DFT results

DFT (r2SCAN) predicts that Zr2CS (R-3m, rhombohedral) has a density of 6.01 g cm⁻³, an E_hull (compound itself excluded from the hull) of 70 meV atom⁻¹, a cohesive energy (E_coh) of 6.97 eV/atom and a DOS at the Fermi level of 0.32 per eV per atom. When Zr2CS (P63/mmc) is measured, the density is 6.2 g/cm³ (theoretical density from lattice parameters).
DFT (r2SCAN) predicts that Cs2Rb4CaV2O8Te (P-3m1) has a calculated VBM–CBM gap of 2.05 eV.
DFT (r2SCAN) predicts that AlGaCaSiN4 (P3_1, trigonal) has a bulk modulus B0 of 178 GPa.
r²SCAN+U predicts that LiNd5Cu2TaS6O42Te6 (P1, triclinic) has a heat of formation of -2.06 eV/atom.
DFT (r2SCAN) gives the (331) face of GaTaCo2 (Fm-3m, cubic) a specific surface energy of 2.77 J/m².
r²SCAN+rVV10 gives ZnTeO3 (Pnma, orthorhombic) a V/N of 12.0 A^3/atom. Experiment gives ZnTeO3 (Pbca) a volume of 14.46 Å³/atom (diffraction).
DFT (r2SCAN) predicts that Sc8Zr16AuC20SCl6 (P3m1) has a calculated VBM–CBM gap of 0.00 eV.
hybrid DFT (HSE06) gives Zn22Mg2S23 (Pm, monoclinic) a calculated VBM–CBM gap of 2.55 eV.
DFT (r2SCAN) gives RhBiSb (P21/c) a magnetic moment per atom of 0.00 Bohr magnetons per atom.
DFT (r2SCAN) predicts that Cu17NiP9 (I-4m2, tetragonal) has a V/N of 13.4 A^3/atom.
hybrid DFT (HSE06) predicts that Ag4Zn4Pt3O12 (R3m) has a V/N of 13.2 A^3/atom.
r²SCAN+U predicts that the (011) face of MnLiPO4 (Pnma, orthorhombic) has a specific surface energy of 0.88 J/m².
hybrid DFT (HSE06) gives AuGd15Ca8O32 (R-3m, rhombohedral) a V/N of 16.3 A^3/atom.
DFT (r2SCAN) gives CrB2O6 (P-1) a density of 2.26 g cm⁻³ and a cohesive energy (E_coh) of 5.76 eV/atom.
DFT (r2SCAN) gives NaCa2Hf5Al6C10 (P-3m1) a density of 6.34 g cm⁻³, an E_hull (compound itself excluded from the hull) of 59 meV atom⁻¹, a cohesive energy (E_coh) of 6.19 eV/atom and a DOS at the Fermi level of 0.09 per eV per atom.
r²SCAN+rVV10 predicts that Si2O9P2 (P1, triclinic) has a density of 2.68 g cm⁻³, an E_hull (compound itself excluded from the hull) of 7 meV atom⁻¹ and a cohesive energy (E_coh) of 5.93 eV/atom.
DFT (r2SCAN) predicts that Ta3MgBa3KN8 (P2_1/c, monoclinic) has a bulk modulus B0 of 75 GPa.
DFT (r2SCAN) predicts that ZnCuLiSiS4 (P-42_1m, tetragonal) has a V/N of 18.6 A^3/atom.
DFT (r2SCAN) gives Sn3Ca2GeP4 (R-3m, rhombohedral) a shear modulus μ of 37 GPa and a Young modulus of 89 GPa.
DFT (r2SCAN) predicts that AuZr2N (P6_3/mmc, hexagonal) has a shear modulus μ of 69 GPa and a Young modulus of 181 GPa.
the study of adsorption in HSE06 (starting from r²SCAN's structures) predicts that the (0001) surface of Mn5O8 (R-3m) (slab: large) has a HSE06-calculated hydrogen adsorption energy ΔE_H of -0.15 eV.
r²SCAN+rVV10 predicts that chalcopyrite-ordered GaSb0.5As0.5 has a shear modulus μ of 41 GPa and a Young modulus of 101 GPa.
DFT (r2SCAN) predicts that the (101) face of YBa2LiH4O2 (I4/mmm, tetragonal) (remark: perhaps lowered by a distortion) has a specific surface energy of 0.64 J/m².
DFT (r2SCAN) gives Rh4NbMg5 (Cmmm, orthorhombic) a bulk modulus B0 of 95 GPa.